With HISS, we obtain for intermetallic PtAu2Cu [Cmmm] a density of states within about 0.2 eV of the Fermi level of 0.240 states/eV per atom and a mean Fermi velocity of 9.819 10⁵ m/s.
With PBEsol, we obtain for ordered AgIn0.5Al0.5Se2 [I-4] a formation energy of -0.5 eV/atom.
With r2SCAN, we obtain for intermetallic Co3AlGa2 [P-3m1] a volume of 11 Å³/atom.
Calculations on InGaP2 [P3m1] (-1.5% uniaxial strain along [1-100]) with HSE06 yield a calculated smallest direct gap of 1.465 eV. Experiment gives unstrained InGaP2 (alloy, F-43m) a band gap of 1.9 eV (295 K).
With r2SCAN+D3(BJ), we obtain for SrHN [Cmcm] a mean electronic relative permittivity of 4.009 and a long-wavelength refractive index (mean over directions) of 2.002.
With TASK, we obtain for ordered Hg0.5Mg0.5Se0.75Te0.25 [P-4m2] a calculated smallest direct gap of 1.217 eV.
Calculations on W2V2CN3 [Pm] with HISS yield a density of states within about 0.2 eV of the Fermi level of 0.169 states/eV per atom.
With PBEsol+D3(BJ), we obtain for cadmoselite (cadmium selenide) ((10-10) biaxial strain, ε∥ = +1%, ε⊥ = 0) a calculated smallest direct gap of 0.495 eV. Experimentally, unstrained CdSe (P63mc) has a band gap of 1.7 eV (bulk).